First-principles data

r²SCAN predicts that monoclinic Zr$_{2}$IrP (space group P2$_{1}$/m, monoclinic) has a modulus of rigidity (G) of 75.9 GPa, a Young's modulus E of 198 GPa, a Poisson ratio of 0.30, a theoretical density of 9.26 g/cm^3, a bulk modulus −V(∂P/∂V) of 164 GPa and a universal anisotropy index A^U of 0.33.
r2SCAN+rVV10 predicts that triclinic C$_{11}$H$_{23}$FeN$_{2}$SSi$_{2}$ (space group P$\bar{1}$, triclinic) has a modulus of rigidity (G) of 5.0 GPa, a Young's modulus E of 12.7 GPa, a Poisson ratio of 0.28, a theoretical density of 1.41 g/cm^3, a bulk modulus −V(∂P/∂V) of 9.5 GPa and a universal anisotropy index A^U of 2.9.
r2SCAN+rVV10 predicts that triclinic Ag$_{2}$SbTe$_{2}$ (space group P$\bar{1}$, triclinic) has a modulus of rigidity (G) of 13.1 GPa, a Young's modulus E of 34.8 GPa, a Poisson ratio of 0.32, a theoretical density of 7.00 g/cm^3, a bulk modulus −V(∂P/∂V) of 30.2 GPa and a universal anisotropy index A^U of 1.7.
r²SCAN predicts that FeSb3 (space group Im-3) has a modulus of rigidity (G) of 50.9 GPa, a Young's modulus E of 123 GPa, a Poisson ratio of 0.21, a theoretical density of 7.18 g/cm^3, a bulk modulus −V(∂P/∂V) of 71.6 GPa and a universal anisotropy index A^U of 0.23. As measured, it has a bulk modulus of 86 GPa (skutterudite (CoAs3 type), powder, high-pressure XRD).
r²SCAN predicts that Sr4Pd3In (space group Pmm2) has a modulus of rigidity (G) of 15.1 GPa, a Young's modulus E of 40.0 GPa, a Poisson ratio of 0.32, a theoretical density of 5.50 g/cm^3, a bulk modulus −V(∂P/∂V) of 36.7 GPa and a universal anisotropy index A^U of 0.24.
r2SCAN+rVV10 gives Pb(AsF6)F (space group P-1) a modulus of rigidity (G) of 20.1 GPa, a Young's modulus E of 51.8 GPa, a Poisson ratio of 0.29, a theoretical density of 6.04 g/cm^3, a bulk modulus −V(∂P/∂V) of 40.0 GPa and a universal anisotropy index A^U of 1.0.
r2SCAN+rVV10 predicts that tetragonal Au$_{2}$InAlTe$_{4}$ (space group I$\bar{4}$, tetragonal) has a modulus of rigidity (G) of 17.5 GPa, a Young's modulus E of 47.5 GPa, a Poisson ratio of 0.36, a theoretical density of 6.98 g/cm^3, a bulk modulus −V(∂P/∂V) of 55.2 GPa and a universal anisotropy index A^U of 0.86.
r²SCAN predicts that orthorhombic Ag$_{6}$Au$_{2}$Sb (space group Immm, orthorhombic) has a modulus of rigidity (G) of 22.2 GPa, a Young's modulus E of 62.0 GPa, a Poisson ratio of 0.40, a theoretical density of 11.7 g/cm^3, a bulk modulus −V(∂P/∂V) of 101 GPa and a universal anisotropy index A^U of 1.1.